First-principles data

Within PBEsol, GaAl4As4Sb [Imm2] (+0.75% biaxial strain in the (001) plane) is found to have a CBM effective mass of 0.12 m0.

Within PBEsol+SOC, CuNi2Al4Co [P4mm] is found to have a net magnetic moment μ of 0.06 μ_B/atom.

ThLi2As2 [P-3m1] was studied in PBEsol, where its single-crystal elastic constant C13 equals 32.37 GPa, its single-crystal elastic constant C33 equals 89.96 GPa, its single-crystal elastic constant C44 equals 31.46 GPa, its ν_H equals 0.235, its v_L (polycrystal) equals 4.128 km/s and its transverse sound velocity v_t of the polycrystalline aggregate equals 2.429 km/s.

Mg3Ga2O6 [R3m] (on the lattice of Mg3In2O6) was studied in GW (G0W0@HSE06), where its calculated minimum direct band gap equals 3.882 eV.

Within HSE06, Ge3AsO4F3 [P1] is found to have a calculated minimum direct band gap of 4.946 eV.

Within LDA, NiPd5 [P-62m] is found to have a net magnetic moment μ of 0.32 μ_B/atom.

Within PBEsol, AlRhCo [P3m1] is found to have a bulk modulus B of 182 GPa.

TlHg2LiTe4 [P1] was studied in PBE0-1/3, where its calculated band-gap energy equals 1.61 eV.

RhCuCs2F6 [Fm-3m] was studied in PBEsol, where its calculated minimum direct band gap equals 0.863 eV.

GeSi5 [P2/c] (under biaxial strain of +3% in the (001) plane) was studied in HSE06, where its maximum distance from Ge to its first-shell neighbors equals 2.431 Å and its lattice strain Δd/d_0 of the (001) planes equals -2.219 %.

Within PBEsol, Al4CuCoRh2 [R-3m] is found to have a mean atomic volume of 12.7 A^3/atom.

SnGeBi4Te8 [C2/m] was studied in HSE06, where its calculated minimum direct band gap equals 0.933 eV.

titanium(III) sulfide (Ti2S3) [R-3] (uniaxially strained by +1.5% along [11-20]) was studied in r2SCAN+D3(BJ)-ATM, where its mean atomic volume equals 17.5 A^3/atom.

RbIF [I4/mmm] was studied in r2SCAN, where its VRH shear modulus G equals 4.89 GPa, its Hill Young's modulus E_H equals 13.59 GPa, its single-crystal elastic constant C11 equals 32.61 GPa, its single-crystal elastic constant C12 equals 7.92 GPa and its single-crystal elastic constant C13 equals 12.99 GPa.

BiTaLi2O6 [R3] (shear strain of +1.5% between the [0001] and [11-20] directions) was studied in PBEsol, where its calculated minimum direct band gap equals 1.775 eV.

Within r2SCAN, HfBi2SrO6 [R3] is found to have a harmonic mean of the directional hole effective masses of 3.071 m0 and a median photon energy of the optical transitions of 6.612 eV.

Within PBEsol, AuCs5O2Te [P4/mmm] (remark: doubtful) is found to have a CBM effective mass of 0.56 m0.

Y2PdPtGa4Al8 [I4/mmm] was studied in r2SCAN, where its lattice constant a equals 5.899 Å, its c lattice constant equals 16.65 Å, its mass per unit volume equals 5.582 g/cm³ and its ⟨d_NN⟩ equals 2.577 Å.

Within PBEsol, SnPd2Ag3 [C2] (7.5 GPa) is found to have a DOS within ~0.2 eV of E_F of 0.331 states/eV per atom.

Within HSE06+D3(BJ), antimony arsenide (SbAs) [Imm2] is found to have a calculated band-gap energy of 0.00 eV. Measurements on SbAs (R3m) find a band gap of 0 eV (metallic, no gap).

Pt3CrS8 [C2/m] was studied in r2SCAN+rVV10, where its DOS within ~0.4 eV of E_F equals 0.233 states/eV per atom, its spin polarization around the Fermi energy equals 16.89 % and its maximum site-projected spin moment equals 2.886 μ_B.

Within HSE06, Lu6P3As2Bi [C2/m] is found to have a calculated band-gap energy of 0.00 eV.

HfZrSe2Te2 [P-3m1] was studied in HSE06 (remark: doubtful: it includes the strain energy of another functional's geometry), where its formation energy from the elements equals -1.28 eV per atom.

Within LDA, MnMgTeO6 [P312] (4 GPa) (remark: not the ground state) is found to have a CBM effective mass of 0.90 m0.

TiMg8Si3O16 [Pm] was studied in mTASK (remark: doubtful), where its CBM effective mass equals 8.16 m0.

Li3NbO4 [P2/c] was studied in SOGGA11, where its CBM effective mass equals 1.82 m0.

Within r2SCAN, Rh2CuS4 [Fd-3m] (using the CuRh2Se4 cell parameters) is found to have a ⟨d_NN⟩ of 2.450 Å and a mean bond length between the S site and its 4 nearest neighbours of 2.453 Å.

Within r2SCAN, Cd3ZnSSe3 [P3m1] (+0.75% uniaxial strain along [1-100]) is found to have a strain energy of 0.165 meV/atom and a uniaxial stress (tension positive) of 0.339 GPa.

ordered Mg0.5Cd0.5Cl [C2/m] was studied in vdW-DF-C09, where its mean atomic volume equals 23.3 A^3/atom.

Within rev-vdW-DF2, As3S3O2 [I4/mmm] is found to have a mean atomic volume of 16.2 A^3/atom.

BaZn2Si [R3m] was studied in BEEF-vdW, where its formation energy from the elements equals -0.19 eV per atom.

OsCoCa2O6 [I4/m] was studied in BEEF-vdW, where its net magnetic moment μ equals 0.45 μ_B/atom. As measured, OsCoCa2O6 (P21/c) has a saturation moment per atom of 0.177 μB (powder, 5 K, SQUID hysteresis loop to 5 T).